| crystal | symmetry | system | method | remark | result | measured |
|---|---|---|---|---|---|---|
| CeRhCd₂In₃ | #115 | - | PET-OMat-S (machine-learned potential) | - | polycrystalline shear modulus in the Voigt-Reuss-Hill approximation 35.09 GPa; Hill-averaged Young's modulus 89.31 GPa; elastic stiffness constant C11 109.8 GPa; elastic stiffness constant C12 40.89 GPa; elastic stiffness constant C13 46.51 GPa; elastic stiffness constant C33 101.8 GPa | - |
| 3R-MoSSe | R3m | - | vdW-DF-C09 | - | V/N 18.6 Å³/atom | - |
| GeS | #225 | fixed GeSe cell | PBEsol | - | average nearest-neighbor distance ⟨d_NN⟩ 2.779 Å; average distance from the S site to its 6 nearest neighbors 2.779 Å | - |
| In2GaAs3 | I-4m2 | -1.2% biaxial strain in the (001) plane | PET-OMat-S (machine-learned potential) | - | energy difference ΔE with respect to the unstrained lattice 1.932 meV per atom; mean in-plane normal stress in the tension-positive convention -0.942 GPa | - |
| ordered Na₀.₅Li₀.₅S | #194 | +2.25% isotropic strain within the (0001) plane | r²SCAN | - | V/N 20.0 Å³/atom | - |
| Li₃FeN₂ | #72 | at 12 gigapascals | PBEsol | - | maximum first-shell bond length around nitrogen 2.037 Å; volume change -8.526 % | - |
| diamond (C) | - | -0.5% axial strain in the [110] direction | r2SCAN+D3(BJ) | - | calculated E_gap 4.34 eV | unstrained C (diamond, Fd-3m): band gap = 5.5 eV |
| Bi₃SbSe₆ | - | ultrathin sheet | HSE06@PBE | - | calculated smallest direct gap 1.546 eV | - |
| LiPtInPb | #216 | - | PET-OMat-S (machine-learned potential) | - | polycrystalline shear modulus in the Voigt-Reuss-Hill approximation 10.52 GPa; Hill-averaged Young's modulus 29.86 GPa; elastic stiffness constant C11 70.81 GPa; elastic stiffness constant C12 57.80 GPa; elastic stiffness constant C44 14.51 GPa; Poisson's ratio (Hill) 0.420 | - |
| WMoTe4 | P-6m2 | -1.5% biaxial strain in the (0001) plane | rev-vdW-DF2 | - | lowest zone-centre optic mode frequency (negative when imaginary) 24.24 cm^-1 | - |
| BiSbSe₂Te | - | ultrathin sheet | revTPSS | - | conduction band minimum below the vacuum level 4.66 eV | - |
| CSi₃ | #156 | +2.4% axial strain in the [0001] direction | PBEsol | - | V/N 14.4 Å³/atom | - |
| ordered Zr₀.₅Ti₀.₅N | #123 | - | PBE | - | unit-cell edge length a 3.151 Å; lattice parameter c 4.434 Å; ρ_calc 6.304 g cm⁻³; average nearest-neighbor distance ⟨d_NN⟩ 2.217 Å; d_min(Ti–first shell) 2.217 Å; maximum first-shell bond length around titanium 2.228 Å | - |
| InSbSTe₂ | - | ultrathin sheet | HSE06@PBE | - | calculated smallest direct gap 1.377 eV | - |
| Fe₄Ta₂O₉ | #165 | - | PBE | - | unit-cell edge length a 5.212 Å; lattice parameter c 14.34 Å; ρ_calc 7.178 g cm⁻³; average nearest-neighbor distance ⟨d_NN⟩ 1.996 Å; d_min(Ta–first shell) 1.922 Å; maximum first-shell bond length around tantalum 2.141 Å | a = 5.232, c = 14.238 Å (trigonal corundum-derived, 296 K, powder XRD) |
| ordered Ge₁.₅Si₁.₅N₄ | #146 | +1% isotropic strain within the (0001) plane | PBE | - | V/N 10.8 Å³/atom | - |
| TaVGe2 | R-3m | - | PBE | not the ground state | ρ_calc 9.135 g cm⁻³; average nearest-neighbor distance ⟨d_NN⟩ 2.554 Å; unit-cell edge length a 3.673 Å; lattice parameter c 17.60 Å; average distance from the Ge site to its 6 nearest neighbors 2.580 Å | - |
| Hg₂Cd₂SeTe₃ | #47 | fixed Pb₂Cd₂SeTe₃ cell | r²SCAN | - | average nearest-neighbor distance ⟨d_NN⟩ 3.059 Å; average distance from the Hg site to its 6 nearest neighbors 3.115 Å | - |
| Ru₄CoNiAl₆ | #65 | (001)-plane biaxial strain: +2%, cell clamped out of plane | PBEsol | - | calculated E_gap 0.00 eV | - |
| PbGeSSe | #160 | - | HSE06 | - | calculated E_gap 0.47 eV | - |
| Ga₂NP | #115 | -3.6% axial strain in the [100] direction | SCAN | - | energy difference ΔE with respect to the unstrained lattice 11.36 meV per atom; uniaxial stress (tension positive) -7.600 GPa | - |
| Sc₂GaN₃ | #123 | fixed Sc₂AlN₃ cell | HSEsol | - | calculated smallest direct gap 1.111 eV | - |
| In₂Cu | #164 | - | PBE | - | ρ_calc 7.587 g cm⁻³; average nearest-neighbor distance ⟨d_NN⟩ 2.750 Å; unit-cell edge length a 3.381 Å; lattice parameter c 6.482 Å; average distance from the In site to its 12 nearest neighbors 3.192 Å | - |
| Mg₄GeSiO₈ | #156 | - | rigid-ion Morse (force field) | - | lowest zone-centre optic mode frequency (negative when imaginary) 86.54 cm^-1 | - |